{"formula": "rhombohedral rubidium cerium cobalt chloride (RbCeCo2Cl8)", "sg": "R-3", "xc": "r2SCAN+U+rVV10", "V/N [Å³/atom]": 27.3}
{"formula": "orthorhombic francium copper chloride (FrCuCl2)", "sg": "Cmcm", "xc": "r2SCAN+rVV10", "V/N [Å³/atom]": 27.1}
{"formula": "orthorhombic yttrium rhodium platinum silicide (Y2RhPtSi4)", "sg": "Amm2", "xc": "r²SCAN", "V/N [Å³/atom]": 17.9}
{"formula": "EuAgBi", "sg": "P63/mmc", "xc": "r2SCAN+rVV10", "V/N [Å³/atom]": 27.8, "measured": "volume 27.94 Å³/atom (diffraction)"}
{"formula": "Ag2Co2NpS6", "sg": "C2/m", "xc": "r²SCAN", "V/N [Å³/atom]": 18.1}
{"formula": "hexagonal tantalum gallium boride (Ta3GaB2)", "sg": "P6_3/mmc", "xc": "r²SCAN", "V/N [Å³/atom]": 14.0}
{"formula": "CeGa6", "sg": "P4/nbm", "xc": "r²SCAN", "V/N [Å³/atom]": 19.9, "measured": "volume 20.07 Å³/atom (diffraction)"}
{"formula": "monoclinic AlPO4·2H2O", "sg": "P2_1/c", "xc": "r²SCAN", "V/N [Å³/atom]": 8.7, "measured": "volume 8.68 Å³/atom (diffraction)"}
{"formula": "trigonal CoN2F2", "sg": "P-3m1", "xc": "r2SCAN+rVV10", "V/N [Å³/atom]": 13.6}
{"formula": "triclinic rubidium manganese ruthenium oxide (RbMnRu2O8)", "sg": "P-1", "xc": "r²SCAN", "V/N [Å³/atom]": 15.8}
{"formula": "monoclinic strontium thorium uranium nitride (Sr3Th2UN6)", "sg": "C2/m", "xc": "r²SCAN", "V/N [Å³/atom]": 17.5}
{"formula": "monoclinic calcium iron arsenide (CaFe5As3)", "sg": "P2_1/m", "xc": "r²SCAN", "V/N [Å³/atom]": 15.2, "measured": "volume 14.78 Å³/atom (293 K, diffraction)"}
{"formula": "cubic U-Au-Sn compound U3Au3Sn4", "sg": "I-43d", "xc": "r²SCAN", "V/N [Å³/atom]": 24.9}
{"formula": "orthorhombic selenium (Se)", "sg": "C222_1", "xc": "r2SCAN+rVV10", "V/N [Å³/atom]": 29.2, "measured": "Se (P21/c): volume 28.47 Å³/atom (173 K, diffraction)"}
{"formula": "tetragonal barium gold nitride (Ba6Au3N2)", "sg": "I4/mmm", "xc": "r²SCAN", "V/N [Å³/atom]": 33.6}
{"formula": "orthorhombic barium tin oxide (Ba3SnO)", "sg": "Imma", "xc": "r2SCAN+rVV10", "V/N [Å³/atom]": 32.1, "measured": "Ba3SnO (Pm-3m): volume 32.34 Å³/atom (diffraction)"}